Simulation summary

Bi5SbSeTe8, two-dimensional structure, -1% biaxial strain in its plane by MS2 => valence band maximum below the vacuum level 5.2 eV
ordered Ga0.75Al0.25P0.25As0.75 in #38 by DFT (LDA) => cell volume per atom 22 Å3/atom
ordered GaP0.25As0.5Sb0.25 in #25 by r²SCAN+rVV10 (remark: doubtful: it includes the strain energy of another functional's geometry) => ΔHf -0.4 eV per atom
Pb2HfSnO6 in P4/mmm by DFT-r2SCAN => electron effective mass 0.30 m_e
CuS2 in #63, at 20 GPa by DFT (LDA) => mean density of states in a window of roughly ±0.2 eV centred on EF 0.401 states/eV per atom
RuTiSr2O6 in #123 by DFT (LDA) => ΔHf -2.9 eV per atom
TaBa2ScO6 in #25 by DFT-PBEsol => ΔHf -3.3 eV per atom
Ti2LaKO6 in #225, on the lattice of KLaHf2O6 by LDA+U => computed band gap 1.8 eV
ordered MgGe0.5Sn0.5N2 in #7, +2% biaxial strain in the (001) plane by DFT-PBE => electron effective mass 0.18 m_e
InCuO2 in #99, at 16 GPa by PBE+D3(BJ) => computed band gap 0.0 eV
C11b NbSi2, +0.5% biaxial strain in the (001) plane by DFT (LDA) => cell volume per atom 14 Å3/atom [observed: unstrained NbSi2 (P6222): volume = 14.60 Å³/atom (diffraction)]
Al6AgAuHf4 in #12, -2% biaxial strain in the (001) plane by DFT-PBEsol (remark: doubtful: the average over energy may be far from the value at the Fermi level itself, and can even change the other way) => mean density of states in a window of roughly ±0.4 eV centred on EF 0.651 states/eV per atom
CoFePd in #107, on the lattice of MnFeCo by DFT-PBE => in-plane ρλ product 5.511 10⁻¹⁶ Ω m², c-axis resistivity–mean free path product 9.758 10⁻¹⁶ Ω m²
ordered Sn0.125Si0.875 in #38 by DFT (LDA) (remark: without LO-TO splitting) => highest Γ-point phonon frequency 498 cm⁻¹
KBa3Cr8As8 in P-1 by DFT-PBE => ΔHf -0.5 eV per atom
Sn4O5 in #87 by DFT-PBE => mass per unit volume 6.138 g/cm³, mean nearest-neighbour (NN) spacing 2.221 Å, lattice parameter a 8.063 Å, c lattice constant 4.618 Å, mean distance between the tin site and the 6 closest atoms 2.453 Å
Cd2InAl3O8 in Cm, +1.5% biaxial strain in the (001) plane by DFT-PBE => computed smallest valence-to-conduction band gap at the same k-point 1.173 eV
ZrS2, two-dimensional structure, -0.75% uniaxial strain along a shortest lattice vector by PBE0@PBE => valence band maximum below the vacuum level 7.3 eV
ordered Si0.1Ge0.9 in #44 by PBE+SOC (remark: doubtful: it includes the strain energy of another functional's geometry) => ΔHf 0.0 eV per atom
Ge2SeTe, sheet, -1% uniaxial strain in its plane, at right angles to a shortest lattice vector by rev-vdW-DF2 (remark: doubtful) => electron effective mass 0.16 m_e
WSeS, sheet, +1.5% uniaxial strain along a shortest lattice vector by Stillinger-Weber (force field) => total energy per atom referenced to zero strain 2.511 meV atom⁻¹, 2D uniaxial stress σ (positive in tension) 1.795 N/m
ordered Hg0.25Zn0.75S in #156, -0.75% biaxial strain in the (0001) plane by DFT-PBE => lowest optical phonon frequency at Γ (imaginary shown as negative) 29.60 cm⁻¹
AlInSc4N6 in #8, +1.8% shear strain between [100] and [010] by DFT-PBEsol => mean nearest-neighbour (NN) spacing 2.163 Å, shortest In–X distance (X in the first shell) 2.234 Å, maximum first-shell bond length around indium 2.320 Å
HfCdO3 in #12 by MACE-MPA-0 (machine-learned potential) => ΔHf -2.6 eV per atom
ScGe2SbTe5 in #156 by HSEsol => computed smallest valence-to-conduction band gap at the same k-point 0.663 eV
WReS4 in #164 by PBE+D3(BJ) => cell volume per atom 17 Å3/atom
PbZrBa2O6 in #123, +2% uniaxial strain along [110] by DFT-PBE => computed smallest valence-to-conduction band gap at the same k-point 0.790 eV
HfNCl in #166 by PBE+D3(BJ) => electron effective mass 0.96 m_e
chalcopyrite-type ZnGeP2 by DFT-PBE => directionally averaged hole effective mass (harmonic mean) 0.194 m_e [observed: hole mass = 0.5 m_e (chalcopyrite)]
ordered KCl0.8I0.2 in #166, at 1 GPa by vdW-DF-cx => computed band gap 3.9 eV
SnHfO4 in #31, at 2 GPa by DFT-PBEsol => directionally averaged hole effective mass (harmonic mean) 1.656 m_e
SnGe in P63/mmc by DFT-PBE => mean density of states in a window of roughly ±0.2 eV centred on EF 0.525 states/eV per atom, ⟨vF⟩ 10.53 10⁵ m/s